{"formula": "TiNb₃C₂Ge₂", "sg": "P3m1", "xc": "PET-OMat-S (machine-learned potential)", "remark": "without LO-TO splitting", "highest zone-center phonon [cm⁻¹]": 617}
{"formula": "SrZn2MgGa", "sg": "I4mm", "xc": "PBEsol", "remark": "without LO-TO splitting", "highest zone-center phonon [cm⁻¹]": 258}
{"formula": "Mg2Sn4Te2SSe3", "sg": "Cm", "xc": "PBEsol", "remark": "without LO-TO splitting", "highest zone-center phonon [cm⁻¹]": 244}
{"formula": "Zr₄N", "sg": "Cmmm", "xc": "PBEsol", "remark": "without LO-TO splitting", "highest zone-center phonon [cm⁻¹]": 525}
{"formula": "ZnCu₂GeTe₄", "sg": "I-42m", "case": "-0.75% uniaxial strain parallel to [100]", "xc": "PET-MAD-S 1.6 (machine-learned potential)", "remark": "without LO-TO splitting", "highest zone-center phonon [cm⁻¹]": 220}
{"formula": "Zn₂Pb₂S₃Te", "sg": "R3m", "xc": "LDA", "remark": "without LO-TO splitting", "highest zone-center phonon [cm⁻¹]": 318}
{"formula": "CuSbS", "sg": "C2/m", "case": "at a pressure of 3 GPa", "xc": "PBEsol", "remark": "without LO-TO splitting", "highest zone-center phonon [cm⁻¹]": 268}
{"formula": "Al₂In₆O", "sg": "Fm-3m", "case": "same cell size and shape as Sc₆Al₂O", "xc": "SevenNet-0 (machine-learned potential)", "remark": "without LO-TO splitting", "highest zone-center phonon [cm⁻¹]": 376}
{"formula": "NiAs-type aluminum arsenide", "case": "(0001) biaxial strain, ε = +1.2%", "xc": "PBEsol", "remark": "without LO-TO splitting", "highest zone-center phonon [cm⁻¹]": 399, "observed": "unstrained AlAs (zinc blende, F-43m): highest zone-centre phonon = 363 cm⁻¹ (Raman)"}
{"formula": "TaHfScO₆", "sg": "P4₂nm", "xc": "PBEsol", "remark": "without LO-TO splitting", "highest zone-center phonon [cm⁻¹]": 822}
{"formula": "LiSi2P3", "sg": "Imm2", "case": "+1.5% shear strain between [001] and [100]", "xc": "PBEsol", "remark": "without LO-TO splitting", "highest zone-center phonon [cm⁻¹]": 518}
{"formula": "wurtzite gallium nitride", "case": "under +4.5% shear between [11-20] and [1-100]", "xc": "r2SCAN", "remark": "without LO-TO splitting", "highest zone-center phonon [cm⁻¹]": 696, "observed": "unstrained GaN (P63mc): highest zone-centre phonon = 692 cm⁻¹ (300 K, inelastic x-ray scattering)"}
{"formula": "Sr₂SiF₈", "sg": "C2/m", "case": "+3% uniaxial strain parallel to [001]", "xc": "PBEsol", "remark": "without LO-TO splitting", "highest zone-center phonon [cm⁻¹]": 786}
{"formula": "Tl2MgGeS4", "sg": "I-42m", "xc": "r2SCAN", "remark": "without LO-TO splitting", "highest zone-center phonon [cm⁻¹]": 396}
{"formula": "InScFr₂I₆", "sg": "Fm-3m", "xc": "HSE06", "remark": "without LO-TO splitting", "highest zone-center phonon [cm⁻¹]": 197}
{"formula": "MoNa₂O₂Se₂", "sg": "C2/c", "case": "same cell size and shape as Na₂MoO₂S₂", "xc": "HISS", "remark": "doubtful: it relaxed to a cell whose proportions differ from the given one's by over 8%; without LO-TO splitting", "highest zone-center phonon [cm⁻¹]": 964}
{"formula": "PtLa₂Se", "sg": "R-3m", "xc": "PBEsol", "remark": "without LO-TO splitting", "highest zone-center phonon [cm⁻¹]": 152}
{"formula": "ZrSe3", "sg": "P21/m", "xc": "rVV10", "remark": "without LO-TO splitting", "highest zone-center phonon [cm⁻¹]": 273, "observed": "highest zone-centre phonon = 302 cm⁻¹ (ZrSe3 type, Ag mode, Se-Se pair stretch, Raman)"}
{"formula": "Ga₂Rh₃Ba", "sg": "P6/mmm", "xc": "PBEsol", "remark": "without LO-TO splitting", "highest zone-center phonon [cm⁻¹]": 273}
{"formula": "MgZnSeTe", "sg": "R3m", "case": "+1.6% biaxial strain in the (0001) plane, other dimensions held", "xc": "PBEsol", "remark": "without LO-TO splitting", "highest zone-center phonon [cm⁻¹]": 256}
{"formula": "Rh₂Ba₂Si₃Ge₃", "sg": "C2", "case": "-2.25% [001] uniaxial strain, lateral dimensions fixed", "xc": "PBEsol", "remark": "without LO-TO splitting", "highest zone-center phonon [cm⁻¹]": 362}
{"formula": "KB₃S₅", "sg": "P1", "xc": "r2SCAN+D3(BJ)", "remark": "without LO-TO splitting", "highest zone-center phonon [cm⁻¹]": 972}
{"formula": "SnAu₂Ba₂As", "sg": "P-6m2", "xc": "MACE-MPA-0 (machine-learned potential)", "remark": "without LO-TO splitting", "highest zone-center phonon [cm⁻¹]": 141}
{"formula": "GaSc₅N₆", "sg": "P2/m", "xc": "PBEsol", "remark": "without LO-TO splitting", "highest zone-center phonon [cm⁻¹]": 659}